Computed values

HSE06+D3(BJ) run on S4 Se1 Te1 Ti3 in P3m1, at 2 GPa finished: calculated electronic band gap = 0.00 eV
DFT-PBEsol run on FeCoPdNi in P2/m finished: lattice parameter a = 4.346 Å, b lattice parameter = 2.611 Å, unit cell dimension c = 4.406 Å, volumetric mass density = 9.767 g/cm³, mean nearest-neighbor separation = 2.535 Å, lattice angle β of the conventional cell = 107.8 °
LAK run on Sr3Hf2S7 in I4/mmm, on the lattice of Ba3Hf2S7 finished: orientationally averaged effective hole mass (harmonic average) = 0.827 m0
SevenNet-0 (machine-learned potential) run on rhombohedral LaFeO3 in R-3c, +1% uniaxial strain along [11-20] (remark: doubtful: the cells may differ in a second way, such as a distortion that only some of them made, so their differences needn't come from the stated change) finished: strain energy = 0.658 meV atom⁻¹
DFT-HSE06 run on Np1 Ru2 Si2 in I4/mmm finished: cell volume per atom = 16.7 Å3/atom [measured: volume 16.33 Å³/atom (diffraction)]
DFT-PBEsol run on Ca1 Ga2 Se2 Te2 in Cccm finished: cell volume per atom = 27.5 Å3/atom
DFT-HSE06 run on Zr5PbSe8 in C2/m (remark: doubtful: it includes the strain energy of another functional's geometry) finished: formation energy per atom = -1.25 eV atom⁻¹
WC run on FePt6Ni in P4/mmm, +1% biaxial strain in the (001) plane finished: density of states within about 0.2 eV of the Fermi energy = 1.132 states/eV per atom, maximum spin magnetic moment on a single atom = 3.185 μ_B
TM run on F6 Mn1 Na2 in P-31m, spins alternating (10-10) planes finished: maximum spin magnetic moment on a single atom = 2.684 μ_B
WC run on Al1 Ba6 Bi1 Sb1 in P-6 finished: density of states within about 0.2 eV of the Fermi energy = 0.998 states/eV per atom
SevenNet-l3i5 (machine-learned potential) run on silver gallium telluride in Amm2 finished: formation energy per atom = -0.23 eV atom⁻¹ [measured: AgGaTe2 (I-42d): formation enthalpy -0.3633 eV/atom]
r²SCAN+D3(BJ) run on Ga8 S3 Se4 Te1 in P3m1 finished: cell volume per atom = 24.0 Å3/atom